DFT results

Q: What does PBE+U give for HfO4V [No. 31]?
A: The magnetic moment is 0.17 μ_B/atom.

Task: estimate the PET-OMat-S (machine-learned potential) result for CuPt-ordered In0.5Ga0.5Sb ((0001)-plane biaxial strain: -0.75%).
Answer: minimum optical phonon frequency ω_min at the Γ point (imaginary modes negative) 31.41 cm-1

Q: What does rigid-ion Morse (force field) give for Sn3GeO8 [P2/m]?
A: The atomic volume is 11.3 A^3/atom.

Task: estimate the LDA result for RuNbN2 [I41/amd] (on the lattice of TiNbN2).
Answer: average DOS within approximately ±0.2 eV of the Fermi level 0.612 states/eV per atom

Task: estimate the r2SCAN result for CoFeMg3O6 [No. 167].
Answer: largest local spin magnetic moment μ_spin 4.000 Bohr magnetons

Task: estimate the rev-vdW-DF2 result for h-BN.
Answer: G_Hill 92.94 GPa, Hill Young's modulus EH 227.9 GPa, c11 882.3 GPa, c12 200.4 GPa and c13 -2.79 GPa
Experimentally, it has a Young's modulus of 33.73 GPa (α, ceramic, 298 K, hot-pressed, perpendicular to pressing direction), a C11 of 830 GPa (hexagonal, highly oriented pyrolytic) and a C12 of 169 GPa (single crystal, 300 K). Experimentally, BN (cubic, F-43m) has a shear modulus of 409 GPa.

Q: What does r2SCAN give for HfN2V [No. 123] (remark: doubtful)?
A: The spin polarisation of the electronic states near the Fermi level is 41.97 % and the largest local spin magnetic moment μ_spin is 1.790 Bohr magnetons.

Task: estimate the SevenNet-l3i5 (machine-learned potential) result for Mn2HfTiO6 [R3].
Answer: G_Hill 51.26 GPa, Hill Young's modulus EH 138.2 GPa, c11 261.2 GPa, c12 139.3 GPa, c13 96.01 GPa and c33 202.1 GPa

Q: What does SCAN give for ordered SrHf0.5Ti0.5O3 [No. 25] (+4.5% [010]/[100] shear strain) (remark: doubtful)?
A: The orientationally averaged effective hole mass (harmonic average) is 1.300 m0.

Task: estimate the SCAN result for Ni3B [Pnma] (+2.4% uniaxial strain along [010]).
Answer: theoretical band gap Eg 0.00 eV
When unstrained Ni3B (Pnma) is measured, the band gap is 0 eV (a metal, no gap).

Task: estimate the MACE-MPA-0 (machine-learned potential) result for rutile TiO2 [P42/mnm] (+1.5% uniaxial strain along [110]).
Answer: atomic volume 10.8 A^3/atom
In the lab, unstrained TiO2 (P42/mnm) shows a volume of 10.39 Å³/atom (300 K, diffraction).

Q: What does RPBE give for VSi5C6 [P3m1]?
A: The magnetic moment is 0.07 μ_B/atom.

Q: What does PBE give for Cs2TeSe2 [Cmc21] (+0.8% uniaxial strain along [010])?
A: The theoretical band gap Eg is 0.82 eV.

Q: What does RPBE give for cubic Laves phase MgZn2 (R32 phase prior to relaxation)?
A: The average DOS within approximately ±0.2 eV of the Fermi level is 0.227 states/eV per atom.

Task: estimate the LDA result for ordered PbS0.5Se0.5 [No. 38].
Answer: orientationally averaged effective hole mass (harmonic average) 0.163 m0

Task: estimate the PBEsol result for CuInO2 [No. 160] (at 1.5 gigapascals).
Answer: atomic volume 13.3 A^3/atom
As measured, CuInO2 (R-3m) at ambient pressure has a volume of 13.60 Å³/atom (diffraction).